{"compound": "Ti2GaC(11-20) slab", "space_group": "R3m, no. 160", "system": "d_slab = 9.1 Å", "method": "PBEsol", "work function [eV]": 3.0}
{"compound": "MgIr8", "system": "(110) film, about 12 Å thick ({100} on the underlying cubic axes), with Co for the outermost Ir", "method": "HISS", "remark": "doubtful", "work function [eV]": 3.2}
{"compound": "CsEuS2", "space_group": "R-3m", "system": "(11-20) surface, 4.1 Å film", "method": "PBEsol", "ionization potential [eV]": 4.3}
{"compound": "Eu2PBr(11-20) slab", "space_group": "R-3m, no. 166", "system": "d_slab = 6.3 Å", "method": "PET-OMat-S (machine-learned potential)", "surface energy per unit area [J m⁻²]": 0.7}
{"compound": "Y2RuFe3", "space_group": "P63/mmc", "method": "HSE06", "calculated bandgap [eV]": 0.0}
{"compound": "CsRbAuCl", "space_group": "R3m", "system": "Sr substituting for Rb, 1 in 7", "method": "rev-vdW-DF2", "calculated largest gap near EF [eV]": 2.549, "calculated electronic gap between occupied and empty levels [eV]": 0.000}
{"compound": "NbO-type tungsten mononitride", "system": "substitutional O impurity at the N site (O_N), substitution level 1/12", "method": "PBEsol", "average DOS within approximately ±0.4 eV of the Fermi level [states/eV per atom]": 0.301}
{"compound": "PtPd6Cu", "space_group": "P4/mmm, no. 123", "system": "substitutional Ag impurity at the Cu site (Ag_Cu), substitution level 1/4", "method": "r²SCAN+SOC", "remark": "doubtful: it includes the strain energy of another functional's geometry", "energy of substitution [eV]": 0.2}
{"compound": "ZnGa5O8", "space_group": "I-4m2, no. 119", "system": "neutral O monovacancy (V_O) (next to 3 Ga and 1 Zn), cell size N_atoms = 28", "method": "r2SCAN", "average DOS within approximately ±0.4 eV of the Fermi level [states/eV per atom]": 0.099}
{"compound": "In3Ga4AlP8", "space_group": "Pm, no. 6", "system": "neutral P monovacancy (V_P) (site 2 of 8), cell size N_atoms = 32", "method": "LDA", "remark": "doubtful", "total spin magnetic moment of the cell [μ_B]": 0.461, "highest spin magnetic moment among all atomic sites [μ_B]": 0.041}
{"compound": "Pt2B", "space_group": "P63/mmc, no. 194", "method": "r2SCAN", "average DOS within approximately ±0.4 eV of the Fermi level [states/eV per atom]": 0.469}
{"compound": "Mn5Fe3", "space_group": "Cmmm, no. 65", "system": "substitutional Zn impurity at the Fe site (Zn_Fe) (next to 4 Fe and 8 Mn), substitution level 1/12", "method": "PBEsol", "remark": "doubtful", "average DOS within approximately ±0.4 eV of the Fermi level [states/eV per atom]": 1.132, "spin polarization near the Fermi level [%]": -6.55, "total spin magnetic moment of the cell [μ_B]": 2.203, "highest spin magnetic moment among all atomic sites [μ_B]": 1.689}
{"compound": "Ti2CuAl3", "space_group": "P3m1, no. 156", "system": "neutral Al antisite on the Ti site (Al_Ti) (next to 3 Al, 3 Cu and 6 Ti), 24-site supercell, all Δμ = 0 relative to the elemental phases", "method": "r2SCAN", "formation enthalpy [eV]": -0.4}
{"compound": "ScCl2Br", "space_group": "C2/m, no. 12", "method": "PET-MAD-S 1.6+D3(BJ) (machine-learned potential)", "B0 [GPa]": 15}
{"compound": "Au5Ag4Ge", "space_group": "P4/mmm, no. 123", "method": "PBEsol", "average DOS within approximately ±0.2 eV of the Fermi level [states/eV per atom]": 0.309}
{"compound": "Mg4Al2Ta2SeN7", "space_group": "Cm, no. 8", "system": "near configuration", "method": "rMS-RPBEl", "remark": "doubtful: it includes the strain energy of another functional's geometry", "binding energy Eb of the defect pair (negative for attraction) [eV]": 0.297}
{"compound": "Hf2TiAl3(10-10) slab", "space_group": "P63/mmc, no. 194", "system": "d_slab = 4.6 Å", "method": "PBEsol", "average DOS within approximately ±0.2 eV of the Fermi level [states/eV per atom]": 1.114}
{"compound": "Zr3Pd2Zn7", "space_group": "C2/m, no. 12", "system": "neutral Zr monovacancy (V_Zr) (20-fold site), 36-site supercell, all Δμ = 0 relative to the elemental phases", "method": "r²SCAN+rVV10+SOC", "remark": "doubtful: it includes the strain energy of another functional's geometry", "formation enthalpy [eV]": 3.9}
{"compound": "Ag6Al", "space_group": "R-3", "system": "(0001) surface, 4.7 Å film", "method": "PBEsol", "work function [eV]": 4.6}
{"compound": "zinc metagermanate", "space_group": "Pnma, no. 62", "system": "substitutional Fe impurity at the Zn site (Fe_Zn), substitution level 1/8", "method": "r²SCAN+rVV10", "total spin magnetic moment of the cell [μ_B]": 4.074, "highest spin magnetic moment among all atomic sites [μ_B]": 3.558}
{"compound": "Ti5AlSb2(101) slab", "space_group": "I4/mcm, no. 140", "system": "d_slab = 11.5 Å", "method": "PET-OMAD-S (machine-learned potential)", "surface energy per unit area [J m⁻²]": 1.6}
{"compound": "AgCu2PS4", "space_group": "Pmn21, no. 31", "method": "PBEsol", "cell parameter a [Å]": 7.515, "cell length b [Å]": 6.232, "unit-cell parameter c [Å]": 6.120, "expt.": "a = 7.632, b = 6.292, c = 6.176 Å (single crystal, 293 K, single-crystal X-ray diffraction, on the paper's own axes)"}
{"compound": "FeTa2S6", "space_group": "C2/m, no. 12", "system": "neutral S monovacancy (V_S) (site 2 of 3), 27-site supercell, all Δμ = 0 relative to the elemental phases", "method": "r2SCAN", "remark": "doubtful: it includes the strain energy of another functional's geometry", "formation enthalpy [eV]": 2.0}
{"compound": "ordered Ta0.75Nb0.25Co2", "space_group": "P-4m2, no. 115", "system": "neutral Nb antisite on the Ta site (Nb_Ta) (next to 12 Co and 4 Ta), cell size N_atoms = 24", "method": "r2SCAN", "average outward displacement of the defect's nearest neighbors [Å]": 0.002, "maximum host-atom displacement [Å]": 0.013}